HSE12s run on Ta₂MoN₃ (space group #155) finished: isotropic aggregate V_P = 7.247 km s⁻¹, isotropic aggregate V_S = 4.196 km s⁻¹, θ_D from elastic constants = 636.4 K
PET-OMAD-S (machine-learned potential) run on ZrGe (space group #63), +3% biaxial strain in the (001) plane (remark: without LO-TO splitting) finished: top zone-centre optical mode = 241 1/cm
DFT-HSE06 run on AlScZr2 (space group Pmm2) finished: DOS within ~0.2 eV of E_F = 1.079 states/eV per atom, average electron speed at the Fermi level = 2.474 10⁵ m/s
DFT-HSE06 run on Sc₂Te (space group #139), +3% biaxial strain in the (001) plane (remark: without LO-TO splitting) finished: top zone-centre optical mode = 277 1/cm
HSE12 run on ordered Sn₀.₁₂₅Ge₀.₈₇₅ (space group #115) finished: frequency of the lowest Γ-point optical mode (negative values denote imaginary frequencies) = 60.72 1/cm
DFT-r2SCAN run on Ga₄BiSb₃ (space group #215) finished: calculated density = 5.982 g/cm3, average nearest-neighbor distance = 2.673 Å, cell length a = 6.187 Å, average distance from Sb to its 4 nearest neighbors = 2.666 Å, average distance from Bi to its 4 nearest neighbors = 2.718 Å
PET-OMat-S (machine-learned potential) run on LaAg₃Al₂ (space group #191) finished: mean atomic volume = 20.5 Å³/atom [experiment: volume = 20.21 Å³/atom (diffraction)]
DFT-r2SCAN run on InPbSb2 (space group R-3m) finished: calculated density = 7.865 g/cm3, average nearest-neighbor distance = 3.068 Å, cell length a = 4.379 Å, lattice constant c = 21.57 Å, Pb-site bond length averaged over the 6 nearest neighbours = 3.175 Å
DFT-HSE06 run on Ba₂AuCu (space group #160) finished: mean atomic volume = 39.2 Å³/atom
DFT-PBEsol run on LaNi2P2 (space group I4/mmm), +1% biaxial strain in the (001) plane finished: mean atomic volume = 15.1 Å³/atom [experiment: unstrained LaNi2P2 (I4/mmm): volume = 15.47 Å³/atom (diffraction)]
DFT-r2SCAN run on LuAsS2 (space group Cm) (remark: without LO-TO splitting) finished: top zone-centre optical mode = 370 1/cm
DFT-PBEsol run on ZrPd₃Au₂ (space group #65), -1% biaxial strain in the (001) plane finished: mean atomic volume = 16.0 Å³/atom
PET-MAD-S 1.6 (machine-learned potential) run on Hf2ZnGa (space group P4/mmm) finished: formation energy per atom = -0.35 eV atom⁻¹
DFT-HSE06 run on InGaNAs (space group #160), -3% biaxial strain in the (0001) plane, other dimensions held finished: theoretical E_gap = 0.00 eV
DFT (LDA) run on MgScSi₂ (space group #123), on the lattice of MgScGe2 (remark: doubtful) finished: average electron speed at the Fermi level = 5.987 10⁵ m/s
TM run on CaMg₃Se₄ (space group #8), at 3 GPa finished: mean atomic volume = 24.5 Å³/atom
DFT-HSE06 run on ordered Ge₀.₄Sn₀.₆ (space group #160) finished: theoretical E_gap = 0.00 eV
DFT-HSE06 run on SnPbCl₄ (space group #2) finished: theoretical E_gap = 3.80 eV
DFT-PBEsol run on BaPtZn₃ (space group #107) finished: in-plane ρ_0 × λ (⊥ c) = 11.28 10⁻¹⁶ Ω m², ρλ along the c-axis = 20.96 10⁻¹⁶ Ω m², isotropic Poisson ratio (VRH) = 0.365, isotropic aggregate V_P = 3.237 km s⁻¹, isotropic aggregate V_S = 1.490 km s⁻¹, θ_D from elastic constants = 182.3 K
SG4 run on Sb4BNAs4 (space group I-4) finished: DOS within ~0.2 eV of E_F = 0.068 states/eV per atom
DFT-r2SCAN run on TlAsF6 (space group R-3) (remark: without LO-TO splitting) finished: top zone-centre optical mode = 666 1/cm
HISS run on ZrSn2Te6 (space group P-31m) finished: DOS within ~0.2 eV of E_F = 0.718 states/eV per atom
DFT-PBEsol run on MgCdZn₂S₄ (space group #121) finished: frequency of the lowest Γ-point optical mode (negative values denote imaginary frequencies) = 73.51 1/cm, direction-averaged optical dielectric constant = 5.588, directionally averaged long-wavelength refractive index = 2.364, birefringence (n_e − n_o) = -0.003
MS-PBEl run on Al₄CO₄ (space group #36), +1% biaxial strain in the (001) plane finished: elastic strain energy = 1.814 meV/atom, mean in-plane stress (negative in compression) = 2.446 GPa